Computed values

With r²SCAN+rVV10, we obtain for cubic CsPbCl3 (Pm-3m) a cell volume per atom of 35.6 Å³/atom. In experiments on it, the volume is 35.22 Å³/atom (diffraction).
With r2SCAN, we obtain for Cs$_2$NpO$_4$ (No. 139) an E$_{form}$ of -2.70 eV per atom. Measurements on Cs2NpO4 (I4/mmm) find a formation enthalpy of -1788.1 kJ/mol (298.15 K).
Calculations on Ni$_{19}$O$_{20}$ (No. 164) with r²SCAN+U yield a cell volume per atom of 9.5 Å³/atom.
With HSEsol, we obtain for CuBeAs (No. 216) a calculated energy band gap of 1.08 eV.
Calculations on ZrVI$_6$ (No. 146) with r²SCAN+rVV10 yield a cell volume per atom of 36.5 Å³/atom.
Calculations on 6H-SrIrO3 (C2/c) with r2SCAN yield an E$_{form}$ of -1.81 eV per atom.
Calculations on CaAl12O19 (P63/mmc) with HSE06 yield a calculated E$_g$^dir of 6.43 eV, a calculated density of 3.81 g/cm³ and an energy above the convex hull of competing phases of 9 meV/atom. As measured, it has a density of 3.79 g/cm³ (theoretical (fully dense) density).
Calculations on Ca$_3$Mn$_2$As$_2$F$_4$ (No. 139) with r2SCAN yield a calculated energy band gap of 0.83 eV.